At the MEAM (force field) level, CoFe₂ (No. 69) (-1% biaxial strain in the (001) plane) shows a V/N of 11 Å³ per atom.

According to GGA-PBE, CdNiO₂ (No. 166) (-1.2% biaxial strain in the (0001) plane) has a V/N of 11 Å³ per atom.

According to GGA-PBEsol, TiTaNbN₃ (No. 44) has a V/N of 10 Å³ per atom.

In the lab, CdO (Fm-3m) shows a volume of 12.94 Å³/atom (diffraction). According to PBEsol+U, rock-salt cadmium(II) oxide has a V/N of 13 Å³ per atom.

At the PBE+U level, EuFe₄Si₂ (No. 136) shows a V/N of 14 Å³ per atom.

According to GGA-PBEsol, chalcopyrite cadmium silicon phosphide has a V/N of 21 Å³ per atom.

Experiment gives MgSc2S4 (Fd-3m) a volume of 21.43 Å³/atom (diffraction). According to GGA-PBEsol, magnesium scandium sulfide thiospinel (started as Fd-3m) has a V/N of 21 Å³ per atom.

When ZnTe (F-43m) is measured, the volume is 28.22 Å³/atom (diffraction). At the DFT-LDA level, ZnTe (F-43m) shows a V/N of 27 Å³ per atom.

According to r2SCAN+D3(BJ), GaB₂N₃ (No. 155) has a V/N of 11 Å³ per atom.

At the PET-OMAD-S (machine-learned potential) level, Co₆ZnGeC₂ (No. 123) (-0.8% biaxial strain in the (001) plane) shows a V/N of 10 Å³ per atom.

According to GGA-PBE, MgMnSe2 (Cm) (+0.5% biaxial strain in the (001) plane) has a V/N of 26 Å³ per atom.

As measured, unstrained NaBF4 (Cmcm) has a volume of 12.11 Å³/atom (diffraction). According to GGA-PBEsol, orthorhombic sodium fluoborate (+0.5% biaxial strain in the (100) plane) has a V/N of 12 Å³ per atom.

At the PET-MAD-S 1.6 (machine-learned potential) level, PtNiGeSi (Pmc21) (+3% uniaxial strain along [001]) shows a V/N of 14 Å³ per atom.

At the r²SCAN level, Cd₄HgSe₅ (No. 186) shows a V/N of 29 Å³ per atom.

At the GFN1-xTB (tight binding) level, GeSi₅N₈ (No. 6) (+1.6% biaxial strain in the (010) plane) shows a V/N of 12 Å³ per atom.

At the PET-OMat-S (machine-learned potential) level, NbW2C3 (P-6m2) (P3m1 order with 33% unlike pairs) shows a V/N of 13 Å³ per atom.